DFT results

Within r2SCAN+D3(BJ)-ATM, YSc2F9 (P-3m1) (remark: doubtful: it includes the strain energy of another functional's geometry) is found to have an energy of mixing ΔE_mix (reference states: ScF3 and YF3, both in space group Pm-3m) of 0.099 meV/atom. Within PBE+D2, the InAl6(100) surface (C2/m) (film thickness 9.4 Å) (remark: doubtful: it includes the strain energy of another functional's geometry) is found to have a surface energy σ of 1.09 J/m². Within vdW-DF-cx, B2 NiMn (Pm-3m) is found to have a density of states within about 0.2 eV of the Fermi energy of 0.768 states/eV per atom, a mean Fermi speed of 3.485 10⁵ m/s, a spin polarization near the Fermi level of -64.07 % and a maximum local spin moment of 3.399 μB. Within GGA-PBE, La4N3H2F (P2/m) (remark: doubtful: it includes the strain energy of another functional's geometry) is found to have a heat of formation of -1.69 eV/atom. the ScInN2(110) surface (P4/mmm) (film thickness 11.4 Å) was studied in LDA, where its ionization potential equals 4.05 eV. the MgZnO2(010) surface (Cm) (film thickness 6.5 Å) was studied in LDA, where its ionization potential equals 5.94 eV. the Ta2VN3(10-11) surface (P-62m) (film thickness 9.6 Å) was studied in LDA, where its density of states within about 0.2 eV of the Fermi energy equals 0.424 states/eV per atom. the TaSiAs(100) surface (P4/nmm) (film thickness 7.0 Å) was studied in LDA, where its density of states within about 0.2 eV of the Fermi energy equals 0.628 states/eV per atom. Experimentally, undoped LiTaO3 (R3c) has a band gap of 4.8 eV (powder, UV-vis diffuse reflectance). Within mBJ, a neutral Li_i center in ilmenite-type LiTaO3 (R-3) (simulation box of 40 atoms) is found to have a calculated maximum gap around the Fermi energy of 4.794 eV and a calculated electronic gap between occupied and empty levels of 0.303 eV. A neutral V_O center (site 4 of 6) in Ga3AlO6 (Cm) (supercell size: 30 atoms, reference: pure elements) was studied in WC (remark: doubtful: it includes the strain energy of another functional's geometry), where its E_form equals 4.70 eV. the ScGaN2(11-20) surface (P3m1) (film thickness 6.8 Å) was studied in MACE-MPA-0+D3(BJ) (machine-learned potential), where its surface energy σ equals 1.63 J/m². Within r2SCAN+rVV10, a two-dimensional crystal of GeAsSe (Pnna) (2L) is found to have a calculated direct band gap of 2.052 eV.